Calculated properties

HSE06+D3 predicts that C2H4N2S2 (#14) has a volumetric mass density of 1.596 g/cc, a mean NN distance of 1.175 angstrom, an a-axis lattice constant of 3.982 angstrom, a lattice parameter b of 7.825 angstrom, a c of 8.421 angstrom and an angle between the a and c axes of the conventional cell of 107.6 °.
HSE06 gives ordered MoS0.5Te1.5 (#164) (ordered, space group P3m1, 14% unlike pairs) (remark: doubtful: it includes the strain energy of another functional's geometry) an energy relative to the P3m1 ordering with 22% unlike pairs of 4.356 meV per atom.
r²SCAN gives CoO6PdSr (#162) (-1% strain applied along the [0001] axis) (remark: doubtful: two programs disagree under PBEsol) a magnetic moment per atom of 0.22 μB/atom.
PBEsol gives KPb2RbSb2 (#156) a me* of 0.22 m_e.
OFR2 predicts that AsHf2Sc (#63) has an average volume per atom of 20.1 A^3/atom.
PBEsol predicts that Al2Ga2N3P (#8) (uniaxial ε_[001] = +2%, ε⊥ = 0) has an average DOS within approximately ±0.2 eV of the Fermi level of 0.043 states/eV per atom, a strain energy per atom of 3.634 meV per atom and a uniaxial stress (tension positive) of 4.461 GPa.
PET-OMat-S (machine-learned potential) predicts that CrO2Zn (#65) (remark: doubtful: it relaxed to a cell whose proportions differ from the given one's by over 8%) has a modulus of rigidity (Hill average) of 57.30 GPa, a polycrystalline Young's modulus (Hill) of 148.6 GPa, a frequency of the highest optical mode at Γ in the computed cell of 515.3 1/cm, a polycrystalline Poisson's ratio ν (Hill average) of 0.296, a longitudinal wave velocity of the polycrystalline aggregate of 5.936 km/s and a polycrystalline shear wave velocity of 3.193 km/s.
HLE17 predicts that CdCsF5Rb2 (#71) (ε_biax = -2.25% in the (100) plane, all other strains zero) has a calculated minimum direct band gap of 6.404 eV.
PBEsol gives Ta4Mo3 (I4/mmm) (-2% uniaxial strain along [100]) a reflectance (589 nm) of 56.57 %, a n at 589 nm of 3.434, a k (589 nm) of 3.459, a n at 193 nm of 1.039 and a k (193 nm) of 3.211.
PBEsol gives CoFe3Mn2 (#12) (remark: doubtful) an a-axis lattice constant of 7.795 angstrom, a lattice parameter b of 3.434 angstrom, a c of 4.908 angstrom, a volumetric mass density of 8.995 g/cc, a mean NN distance of 2.419 angstrom and an angle between the a and c axes of the conventional cell of 109.1 °.
PBEsol gives ordered Mg0.75Cd0.25F2 (#65) ((100) in-plane biaxial strain of +3%) a static dielectric constant ε0 of 7.2.
rev-vdW-DF2 predicts that GeMgO3 (#11) has a calculated Eg of 3.00 eV. In experiments on GeMgO3 (Pbca), the optical gap is 5.68 eV (polycrystal, 295 K, diffuse reflectance).
PBEsol gives CoCuO4 (I41md) (on the lattice of IrCuO4) a bulk elastic modulus of 88 GPa.
PBEsol predicts that Al3Ca2MgNi4 (#115) has an average DOS within approximately ±0.2 eV of the Fermi level of 0.581 states/eV per atom.
PBEsol gives C2Cr2Ta (#166) an average volume per atom of 10.3 A^3/atom.
PBEsol predicts that In2O6W (#121) has a calculated minimum direct band gap of 2.281 eV.
rev-vdW-DF2 gives AuCl4Ga (#2) a calculated minimum direct band gap of 2.623 eV.
MS2 gives CrIr6Ta (#123) a magnetic moment per atom of 0.19 μB/atom.
MACE-MPA-0 (machine-learned potential) gives CMo2PrSi2 (#123) ((001) in-plane biaxial strain of -2.25%) an average volume per atom of 16.0 A^3/atom. When unstrained CMo2PrSi2 (P4/mmm) is measured, the volume is 16.01 Å³/atom (295 K, diffraction).
HSE06 gives GeN4SiZr (#74) (ε_biax = +1% in the (001) plane, all other strains zero) a calculated minimum direct band gap of 1.625 eV.
r2SCAN+D3(BJ)+SOC gives IrBiS (P213) (-2.4% uniaxial strain along [001]) a me* of 0.38 m_e.
MACE-MPA-0 (machine-learned potential) predicts that Al2CoHfIr2Ti2 (#115) has a formation energy per atom of -0.67 eV atom⁻¹.
HSE06 gives Ba2GaInO5 (#8) ((001) in-plane biaxial strain of +0.5%) a calculated minimum direct band gap of 3.691 eV.
PBEsol gives Ba2InPSb (#11) (at 1 GPa) an average DOS within approximately ±0.2 eV of the Fermi level of 0.484 states/eV per atom.